Computed values

At the GFN1-xTB (tight binding) level, wurtzite indium arsenide shows a volume of 28.1 Å³/atom. Measurements on InAs (F-43m) find a volume of 27.79 Å³/atom (diffraction). At the optB86b-vdW level, bcc iron (Im-3m, #229) shows a volume of 11.0 Å³/atom. Experiment gives it a volume of 11.84 Å³/atom (diffraction). At the GGA-PBE level, CdSeO4 (Cmcm) shows a volume of 15.3 Å³/atom. According to GGA-PBE, monoclinic Hg6SSe5 (Cm, #8) has a volume of 30.2 Å³/atom. According to GGA-PBEsol, cubic Cs2YAgCl6 (Fm-3m, #225) (under biaxial strain of +2% in the (001) plane) has a volume of 30.1 Å³/atom. At the PBEsol+U level, SrBaMg4Sb4 (P2/m) shows a volume of 30.8 Å³/atom. According to PET-OMat-S (machine-learned potential), monoclinic ordered In0.5Ga0.5As0.5Sb0.5 (Cm, #8) has a volume of 29.9 Å³/atom. At the GGA-PBEsol level, monoclinic NiAl5 (C2/m, #12) (under biaxial strain of +1.5% in the (001) plane) shows a volume of 14.9 Å³/atom. At the GGA-PBEsol level, TiNb3Al2C2 (P3m1) (+2.4% biaxial strain in the (0001) plane) shows a volume of 14.5 Å³/atom. At the GGA-PBEsol level, quaternary Heusler RuFeCoSi shows a volume of 11.6 Å³/atom. At the SevenNet-l3i5 (machine-learned potential) level, CrTiCN (R3m) (-2% biaxial strain in the (0001) plane) shows a volume of 9.2 Å³/atom. At the PET-OMAD-S (machine-learned potential) level, Ti3NbCo12 (Cmmm) (at 5 GPa) shows a volume of 10.9 Å³/atom. At the GGA-PBEsol level, monoclinic ordered PdGe0.4Si0.6 (C2/m, #12) (under an applied pressure of 6 GPa) shows a volume of 14.8 Å³/atom. At the PET-MAD-S 1.6 (machine-learned potential) level, tetragonal potassium tetrabromopalladate(II) (P4/mmm, #123) shows a volume of 33.9 Å³/atom. When K2PdBr4 (P4/mmm) is measured, the volume is 33.79 Å³/atom (diffraction). At the r²SCAN level, TiMoSi2 (Pmm2) shows a volume of 14.5 Å³/atom. At the GGA-PBEsol level, AlN (F-43m) (+0.8% uniaxial strain along [111]) shows a volume of 10.5 Å³/atom. Experimentally, unstrained AlN (P63mc) has a volume of 10.43 Å³/atom (diffraction). According to GGA-PBE, Sr2InNbO6 (Amm2) has a volume of 14.4 Å³/atom. Experimentally, Sr2InNbO6 (P21/c) has a volume of 13.36 Å³/atom (diffraction). According to r²SCAN, monoclinic ordered Sn0.875Ge0.125 (Cm, #8) has a volume of 33.7 Å³/atom. According to PET-OMat-S (machine-learned potential), TiSiO4 (I41md) has a volume of 9.3 Å³/atom. At the PET-OMAD-S (machine-learned potential) level, tetragonal lithium orthoantimonate (I4/mmm, #139) shows a volume of 9.2 Å³/atom. Measurements on Li3SbO4 (P2/c) find a volume of 9.49 Å³/atom (293 K, diffraction). According to SCAN, HfMoSi2 (Pmm2) has a volume of 15.8 Å³/atom. At the GGA-PBE level, orthorhombic TaW (Cmmm, #65) (-1.5% strain applied along the [001] axis) shows a volume of 17.0 Å³/atom. At the GGA-PBEsol level, trigonal CdZn2Te3 (P3m1, #156) shows a volume of 30.0 Å³/atom. At the r²SCAN level, rhombohedral Al7P3As2Sb2 (R3m, #160) shows a volume of 23.6 Å³/atom.